DFT results

With r2SCAN+U, we obtain for Ca4FeO5 (Cm) a crystallographic density Dx of 3.79 g cm⁻³ and a signed distance to the hull of all other phases (positive above) of 32 meV/atom.
Calculations on Ba2RuO3I (P4/nmm) with r2SCAN+rVV10 yield a volume of 20.4 Å^3/atom.
With r2SCAN meta-GGA, we obtain for BaCr2As2 (I4/mmm) a net spin moment of 0.00 Bohr magnetons per atom.
With DFT (PBE), we obtain for Ti2NiAs2 (P63/mmc) a crystallographic density Dx of 6.50 g cm⁻³, a signed distance to the hull of all other phases (positive above) of 66 meV/atom, a cohesive energy of the solid of 5.02 eV per atom and an electronic DOS g(EF) of 0.26 per eV per atom.
Calculations on LiLu5Ti2O12 (P-1) with r2SCANh yield a crystallographic density Dx of 8.49 g cm⁻³ and a signed distance to the hull of all other phases (positive above) of 53 meV/atom.
Calculations on Ti3RhC2 (P6_3/mmc) with r2SCAN meta-GGA yield a volume of 11.8 Å^3/atom.
With optB86b-vdW, we obtain for Si2HBr (P3m1) a volume of 21.8 Å^3/atom.
With r2SCAN+rVV10, we obtain for BaAg2S2 (P-3m1) a formation energy of -1.05 eV per atom.
Calculations on La2Ru2Cd (P4/mbm) with r2SCAN meta-GGA yield a formation energy of -0.16 eV per atom.
With r2SCAN meta-GGA, we obtain for Ag5(HF2)2F8 (C2/m) a calculated Eg of 1.05 eV.
With the removal of an element (r2SCAN, with a rival that only a learned potential relaxed), in part estimated by learned potentials, we obtain for maxwellite-type NaFe(SO4)F an energy of the fully Na-extracted structure relative to competing phases of -8 meV/atom and an energy above the convex hull with all sodium removed of -8 meV/atom.
Calculations on CaCoNi3B (P6/mmm) with r2SCAN meta-GGA yield a crystallographic density Dx of 6.32 g cm⁻³, a signed distance to the hull of all other phases (positive above) of 51 meV/atom, a cohesive energy of the solid of 4.71 eV per atom and an electronic DOS g(EF) of 0.42 per eV per atom.
With DFT (PBE), we obtain for tetragonal CsPb2Cl5 a formation energy of -1.44 eV per atom.
With r2SCAN meta-GGA, we obtain for Li2VCoAs2 (P-4m2) a crystallographic density Dx of 4.83 g cm⁻³, a signed distance to the hull of all other phases (positive above) of 24 meV/atom, a cohesive energy of the solid of 3.65 eV per atom and an electronic DOS g(EF) of 0.30 per eV per atom.
With r2SCAN meta-GGA, we obtain for SrRhF6 (R-3m) a formation energy of -2.71 eV per atom.
Calculations on yttrium borate (YBO3) (C222_1) with r2SCAN meta-GGA yield a net spin moment of 0.00 Bohr magnetons per atom.
Calculations on tungsten sulfoselenide (WSeS) (R3m) with vdW-DF-cx yield a calculated Eg (direct) of 1.82 eV. Measurements on WSeS (alloy, P63/mmc) find an optical gap of 1.77 eV (1 layer, micro-photoluminescence peak).
Calculations on KMoSe2 (Fd-3m) with DFT (PBE) yield a maximum local magnetic moment of 2.11 μB, a magnetic polarization J of 0.00 T and a lowest energy among non-FM spin configurations, referenced to FM of -14 meV per magnetic atom.
With r2SCAN+rVV10, we obtain for CsCu2Br3 (Cmcm) a crystallographic density Dx of 4.95 g cm⁻³, a signed distance to the hull of all other phases (positive above) of 1 meV/atom and a cohesive energy of the solid of 3.18 eV per atom.
Calculations on CsK2As7 (P-1) with r2SCAN+rVV10 yield a formation energy of -0.44 eV per atom.
Calculations on K2CuZnTe4 (I-4m2) with r2SCAN meta-GGA yield a crystallographic density Dx of 4.89 g cm⁻³, a signed distance to the hull of all other phases (positive above) of 44 meV/atom, a cohesive energy of the solid of 2.68 eV per atom and an electronic DOS g(EF) of 0.08 per eV per atom.
Calculations on NaMn2AlTe4 (I-42m) with r2SCAN+rVV10 yield a crystallographic density Dx of 4.33 g cm⁻³ and a cohesive energy of the solid of 3.38 eV per atom.
Calculations on Rh6Te (P4/mmm) with DFT (PBE) yield a modulus of rigidity of 75.8 GPa and an E of 200 GPa.
With DD-RSH-CAM with spin-orbit coupling, we obtain for LiBaCl3 (R-3c) a calculated Eg^dir − Eg (DD-RSH-CAM) of 0.00 eV.